compound; symmetry; case; experiment; functional; remark; largest spin moment on one atom [μB]
CuZn3O4; C2/m; -; -; HSE06 hybrid DFT; -; 0.734
AsMnNa; #129; under biaxial strain of +2.4% in the (110) plane, other dimensions fixed; unstrained AsMnNa (P4/nmm): ordered moment = 4.01 μB (for Mn, at 14 K, by neutron diffraction); DFT (PBE); -; 3.365
As₂CaNi₂O₈; #148; -; -; r2SCAN meta-GGA; -; 1.690
Al₂FeLa₃O₉; #123; -; -; SCAN; doubtful; 2.215
Li4VReO6; C2/c; -; -; PBE+U; -; 1.900
Co₂Na₇O₆Rb; #12; -; -; PBE+U; -; 2.560
YFeB2; Pnma; -; -; DFT (PBE); -; 1.110
AlFeNP; #156; -; -; HSE06 hybrid DFT; not the ground state; 3.947
AlBi₂O₆Ru; #87; -; -; HSE03; -; 0.653
HfO₈Ti₂V; #115; -; -; HSE06 hybrid DFT; -; 1.004
cubic O₃RuSr; -; -; O3RuSr (Pnma): ordered moment = 1.4 μB (for Ru, neutron powder diffraction); DFT (PBEsol); "not the ground state; doubtful"; 1.012
Li₂MgMn₃O₈; #166; -; Li2MgMn3O8 (cation-ordered cubic spinel, P4332): ordered moment = 3 μB (powder, for Mn, 1.8 K, SQUID magnetisation isotherm up to 7 T); r2SCAN meta-GGA; -; 2.867